Calculated properties

| Compound | Space group | Case | Theory | Volume [Å³/atom] | experiment |
|---|---|---|---|---|---|
| CuInTeS | Cc | - | DFT (LDA) | 23.9 | - |
| AlNi2Cu3 | P6/mmm | - | AM05 | 12.4 | - |
| Cu5In | C2/m | - | DFT (r2SCAN) | 13.1 | - |
| Ti3GaN4 | Pm-3m | - | DFT (r2SCAN) | 9.6 | - |
| LaPdAs | I41md | - | hybrid DFT (HSE06) | 22.6 | - |
| ordered Mg0.75Zn0.25O | Cmmm | - | DFT (r2SCAN) | 9.4 | - |
| Heusler TiNi2Ga | Fm-3m | - | MS-B86bl | 12.5 | volume = 12.71 Å³/atom (diffraction) |
| AuVO3 | R-3 | - | BLYP | 13.3 | - |
| Ta2W2Cu | I4/mmm | - | LAK | 16.5 | - |
| Ca4Ag3AuP4 | Imm2 | - | hybrid DFT (HSE06) | 21.0 | - |
| InSe2 | C2/m | - | rVV10 | 27.2 | - |
| full-Heusler NbFe2Al | Fm-3m | (110)-plane biaxial strain: +1% | DFT-PBEsol | 12.7 | - |